monoclinic Au3Sn2Sb2 (C2/m)
functional: r2SCAN+rVV10
shear modulus: 21.0 GPa
Young modulus: 58.0 GPa
Poisson's ratio σ: 0.38
density: 10.6 g/cc
bulk modulus: 80.4 GPa
universal anisotropy factor AU: 0.86

orthorhombic RuIr2Sn7 (Fmm2)
functional: DFT-r2SCAN
Ir–Sn nearest-neighbor distance: 2.74 Å
Ru–Sn nearest-neighbor distance: 2.74 Å

TiBi (P63/mmc)
functional: DFT-r2SCAN
largest sphere-integrated spin magnetic moment: 0.63 μB
total energy of the lowest non-AM ordering minus that of the lowest AM ordering: -5.7 meV per magnetic atom

tetragonal ordered Sr0.5Ca0.5CdF4 (I-4m2)
functional: r2SCAN with spin–orbit coupling
valence-band spin splitting Δv: 5 meV
spin-orbit-induced spin splitting in the conduction band: 0.00 meV

monoclinic C12H18O2S (C2)
functional: r2SCAN+rVV10
cell volume per atom: 8.9 Å3/atom

rhombohedral Rb4Pa3USe8 (R-3m)
functional: r2SCAN+rVV10
number of 4p electrons per rubidium atom in filled states: 6.0
occupied Rb 4p band center relative to the Fermi level: -12.65 eV
number of 6d electrons per protactinium atom in filled states: 2.5
number of 5f electrons per protactinium atom in filled states: 1.8
occupied Pa 5f band center relative to the Fermi level: -0.91 eV
number of 6d electrons per uranium atom in filled states: 2.1

C15H10N2O2S (Cc)
functional: r2SCAN+rVV10
number of 2p electrons per carbon atom in filled states: 2.7
mean energy of the filled carbon 2p states measured from the valence band edge: -5.09 eV
number of 1s electrons per hydrogen atom in filled states: 0.7
mean energy of the filled hydrogen 1s states measured from the valence band edge: -5.98 eV
number of 2p electrons per oxygen atom in filled states: 4.4
mean energy of the filled oxygen 2p states measured from the valence band edge: -4.26 eV

tetragonal nickel germanide (P4/nmm)
functional: DFT-r2SCAN
Ni 3d partial density of states at the Fermi level per eV per Ni atom: 0.31
Ge 4s partial density of states at the Fermi level per eV per Ge atom: 0.050
Ge 4p partial density of states at the Fermi level per eV per Ge atom: 0.19

BaNiCuAl5 (Imm2)
functional: DFT-r2SCAN
interband ε2 averaged over 800–2500 nm: 26

monoclinic V2O4F (Cc)
functional: r2SCAN+U shifted to the HSE06 gap
refractive index at 589 nm nearly normal to the ac plane: 2.02
refractive index for 589 nm light polarised at an angle of 27° to the a-axis: 2.09
n(589 nm) at 51° from c: 2.25

triclinic BaAg2Te2 (P-1)
functional: r2SCAN+rVV10
stiffness coefficient c11: 82.5 GPa
stiffness coefficient c12: 17.5 GPa
stiffness coefficient c13: 43.5 GPa
stiffness coefficient c22: 59.0 GPa
stiffness coefficient c23: 24.4 GPa
stiffness coefficient c33: 68.6 GPa

tetragonal TiRhPdIn (I-4m2)
functional: DFT-r2SCAN
mean Ti Bader volume: 10.1 Å³
mean Rh Bader volume: 19.1 Å³
mean Pd Bader volume: 18.2 Å³
mean In Bader volume: 15.8 Å³

hexagonal Co6ZnAs4 (P-6m2)
functional: DFT-r2SCAN
μ0M: 0.22 T
Fermi-level spin polarization: 13 %

cubic palladium ditelluride (Pa-3)
functional: DFT-HSE06
calculated energy gap including spin-orbit interaction: 0.00 eV
expt.: PdTe2 (P-3m1): band gap 0 eV (a metal, no gap)

BiInAl2S6 (C2/c)
functional: DFT-r2SCAN
ΔE(VB1–VB2): 0.22 eV

hexagonal LaPt2Ga (P63/mmc)
functional: DFT-r2SCAN
principal EFG component Vzz at the La site: -10.4 ×10²¹ V/m²
quadrupole asymmetry parameter for lanthanum: 0.00
magnitude of the La quadrupole coupling constant: 51.7 MHz
position of the highest-frequency peak in the lanthanum NQR spectrum: 11.1 MHz
principal EFG component Vzz at the Ga site: 8.53 ×10²¹ V/m²
quadrupole asymmetry parameter for gallium: 0.00

tetragonal Ca3Rh2Au (P4/mmm)
functional: DFT-r2SCAN
resistivity–mean free path product along the worst axis: 22.1 ×10⁻¹⁶ Ω m²

monoclinic TaPd2Te3 (P21/m)
functional: r2SCAN+rVV10
shear modulus: 20.5 GPa
Young modulus: 52.0 GPa
Poisson's ratio σ: 0.27
density: 8.74 g/cc
bulk modulus: 32.0 GPa
universal anisotropy factor AU: 2.0

monoclinic La8Ir2Pt3 (C2/m)
functional: DFT-r2SCAN
density of states at the Fermi energy: 0.78 per eV per atom

Cs2RbAsCl6 (Fm-3m)
functional: r2SCAN with spin–orbit coupling
r2SCAN gap with SOC: 3.64 eV

orthorhombic ordered BaIn0.75Al0.25 (Pmm2)
functional: DFT-r2SCAN
In–Al nearest-neighbor distance: 2.99 Å
shortest In–In distance: 3.07 Å
Ba–In nearest-neighbor distance: 3.62 Å
Ba–Al nearest-neighbor distance: 3.63 Å

HfPd12Al3 (P4/mmm)
functional: DFT-r2SCAN
density of states at the Fermi energy: 0.62 per eV per atom

monoclinic Na4ScNp3N8 (C2/m)
functional: DFT-r2SCAN
Sc 3d partial density of states at the Fermi level per eV per Sc atom: 0.006
Np 6d partial density of states at the Fermi level per eV per Np atom: 0.014
Np 5f partial density of states at the Fermi level per eV per Np atom: 0.15
N 2p partial density of states at the Fermi level per eV per N atom: 0.008

monoclinic Sc2FeGeSi (C2/m)
functional: DFT-r2SCAN
shear modulus: 73.3 GPa
Young modulus: 179 GPa
Poisson's ratio σ: 0.22
density: 4.86 g/cc
bulk modulus: 106 GPa
universal anisotropy factor AU: 0.06

monoclinic La4GeTeSe2 (P2/m)
functional: r2SCAN+rVV10
ε2 at 0.5 eV excluding the intraband (Drude) term: 12
ε2 at 0.75 eV excluding the intraband (Drude) term: 6.3
ε2 at 1 eV excluding the intraband (Drude) term: 3.3
ε2 at 1.25 eV excluding the intraband (Drude) term: 3.6
ε2 at 1.5 eV excluding the intraband (Drude) term: 5.9
ε2 at 2 eV excluding the intraband (Drude) term: 5.9

brownmillerite-type Ca2MnFeO5
functional: DFT-HSE06
calculated minimum direct band gap: 2.94 eV

SrCuAgGe2 (I-4m2)
functional: DFT-r2SCAN
450 nm reflectance: 41 %
550 nm reflectance: 40 %
633 nm reflectance: 33 %
650 nm reflectance: 33 %

Mg2Au9Zn (P4/mmm)
functional: DFT-r2SCAN
number of 5d electrons per gold atom in filled states: 9.8
occupied Au 5d band center relative to the Fermi level: -4.82 eV
number of 3d electrons per zinc atom in filled states: 10
occupied Zn 3d band center relative to the Fermi level: -7.87 eV

orthorhombic Ba2AgInTe5 (Cmc21)
functional: r2SCAN+rVV10
average Ag Bader charge: 0.08 e
average Ba Bader charge: 1.41 e
average In Bader charge: 0.82 e
average Te Bader charge: -0.75 e

rhombohedral Zn2(BO3)Cl (R-3c)
functional: DFT-r2SCAN
average Zn Bader charge: 1.35 e
average B Bader charge: 2.42 e
average O Bader charge: -1.48 e
average Cl Bader charge: -0.67 e

K3Pm2TmSe6 (C2/m)
functional: r2SCAN+rVV10
hole mass along the a-axis: 0.52 m_0
effective mass of holes in the b direction: 0.52 m_0
mh* (⊥ ab plane): 2.9 m_0

tetragonal TiTaSi2P2 (P4mm)
functional: DFT-r2SCAN
calculated energy gap including spin-orbit interaction: 0.00 eV